DFT results

Crystal  Space group  Case  experiment  Functional  Remark  Result
Zn₄S₃Te  Cm  -  -  GGA-PBEsol  -  formation energy -0.66 eV/atom
InCuO  Cmme  -  -  SevenNet-l3i5 (machine-learned potential)  doubtful: it relaxed to a cell whose proportions differ from the given one's by over 8%  volume 17.6 Å³/atom
Dy3Ni4As4  Pmmm  -  -  GGA-PBE  -  volume 17.3 Å³/atom
PbCdSeTe  R3m  uniaxially strained by +1.6% along [0001], zero transverse strain  -  r²SCAN  -  energy relative to the unstrained cell 1.619 meV/atom; uniaxial stress, positive in tension 1.087 GPa
Ag₃Cu₃Sb₂  Pmm2  -  -  LAK  doubtful: it includes the strain energy of another functional's geometry  formation energy 0.26 eV/atom
cubic perovskite potassium trifluoronickelate  Pm3̄m  (001) plane strained biaxially by +1.5%  unstrained KNiF3 (perovskite, Pm-3m): ordered moment 1.9 μB (for Ni, neutron diffraction)  LDA+U  not the ground state  largest spin moment on one atom 1.872 μB; energy relative to the unstrained cell 2.812 meV/atom; mean in-plane stress, positive in tension 3.047 GPa
HfZr₂WF₁₂  R3̄m  uniaxially strained by +1.5% along [11̄00], zero transverse strain  -  DFT-LDA  -  mean distance to the nearest neighbour 2.025 Å; shortest distance from W to its first shell of neighbours 2.023 Å; longest distance from W to its first shell of neighbours 2.042 Å
ZnO (zinc monoxide)  F4̄3m  (110) plane strained biaxially by -4.5%  unstrained ZnO (P63mc): highest zone-centre phonon 551.7 cm⁻¹ (single crystal, 10 K, inelastic neutron scattering)  DFT-LDA  without LO-TO splitting  highest zone-center phonon 484 cm-1